BiTiRuO6 (space group P312) | r2SCAN+DMFT at 600 K, paramagnetic | max. local √⟨m_z²⟩ (DMFT) 2.65 μ_B | largest long-lived local moment along one axis in paramagnetic DMFT 2.33 μ_B
monoclinic LiNiO₂ (lithium nickelate) (space group #12) | r2SCAN+DMFT at 600 K, paramagnetic | max. local √⟨m_z²⟩ (DMFT) 1.31 μ_B | largest long-lived local moment along one axis in paramagnetic DMFT 0.95 μ_B | DMFT band gap in the paramagnetic phase 0.0 eV [experiment: LiNiO2 (R-3m): band gap = 0.4 eV (powder)]
Fe3O4 (space group Cmcm) | PBEsol+DMFT at 600 K, paramagnetic | max. local √⟨m_z²⟩ (DMFT) 4.75 μ_B | largest long-lived local moment along one axis in paramagnetic DMFT 4.73 μ_B
orthorhombic Ca₃Ru₂O₇ (bilayer calcium ruthenate) (space group #36) | r2SCAN+DMFT at 600 K, paramagnetic | max. local √⟨m_z²⟩ (DMFT) 1.92 μ_B | largest long-lived local moment along one axis in paramagnetic DMFT 1.39 μ_B | band gap of the paramagnetic state from DMFT 0.0 eV
rhombohedral WMn₃O₆ (space group #148) | PBEsol+DMFT at 600 K, paramagnetic | max. local √⟨m_z²⟩ (DMFT) 4.85 μ_B | largest long-lived local moment along one axis in paramagnetic DMFT 4.83 μ_B | DMFT band gap in the paramagnetic phase 2.88 eV
monoclinic CoRa₂Si₂O₇ (space group #15) | PBEsol+DMFT at 600 K, paramagnetic | max. local √⟨m_z²⟩ (DMFT) 2.89 μ_B | largest long-lived local moment along one axis in paramagnetic DMFT 2.90 μ_B | DMFT band gap in the paramagnetic phase 4.49 eV
tetragonal RuSrO₄ (space group #88) | r2SCAN+DMFT at 600 K, paramagnetic | max. local √⟨m_z²⟩ (DMFT) 1.94 μ_B | largest long-lived local moment along one axis in paramagnetic DMFT 1.27 μ_B
orthorhombic CrBaF₅ (space group #19) | PBEsol+DMFT at 600 K, paramagnetic | max. local √⟨m_z²⟩ (DMFT) 3.01 μ_B | largest long-lived local moment along one axis in paramagnetic DMFT 2.93 μ_B
orthorhombic RbFeF₄ (rubidium tetrafluoroferrate(III)) (space group #59) | PBEsol+DMFT at 600 K, paramagnetic | max. local √⟨m_z²⟩ (DMFT) 4.82 μ_B | largest long-lived local moment along one axis in paramagnetic DMFT 4.80 μ_B | DMFT band gap in the paramagnetic phase 4.9 eV
monoclinic V₃ZrO₉ (space group #9) | PBEsol+DMFT at 600 K, paramagnetic | max. local √⟨m_z²⟩ (DMFT) 1.58 μ_B | largest long-lived local moment along one axis in paramagnetic DMFT 0.84 μ_B | DMFT band gap in the paramagnetic phase 0.41 eV
orthorhombic MnSmCsSe₃ (space group #63) | r2SCAN+DMFT at 600 K, paramagnetic (remark: 4f moments left out; 4f levels left out) | max. local √⟨m_z²⟩ (DMFT) 4.76 μ_B | largest long-lived local moment along one axis in paramagnetic DMFT 4.73 μ_B | DMFT band gap in the paramagnetic phase 2.63 eV
TlFeO3 (space group Pnma) | PBEsol+DMFT at 600 K, paramagnetic | max. local √⟨m_z²⟩ (DMFT) 4.71 μ_B | largest long-lived local moment along one axis in paramagnetic DMFT 4.67 μ_B | DMFT band gap in the paramagnetic phase 0.0 eV
murdochite-type MnNi₆O₈ | r2SCAN+DMFT at 600 K, paramagnetic | max. local √⟨m_z²⟩ (DMFT) 3.08 μ_B | largest long-lived local moment along one axis in paramagnetic DMFT 2.90 μ_B | DMFT band gap in the paramagnetic phase 3.33 eV
olivine-type Mn₂SiS₄ (space group #62) | r2SCAN+DMFT at 600 K, paramagnetic | max. local √⟨m_z²⟩ (DMFT) 4.80 μ_B | largest long-lived local moment along one axis in paramagnetic DMFT 4.78 μ_B | DMFT band gap in the paramagnetic phase 2.59 eV
Cu5MgO8 (space group I-4m2) | PBEsol+DMFT at 600 K, paramagnetic | max. local √⟨m_z²⟩ (DMFT) 1.70 μ_B | largest long-lived local moment along one axis in paramagnetic DMFT 1.61 μ_B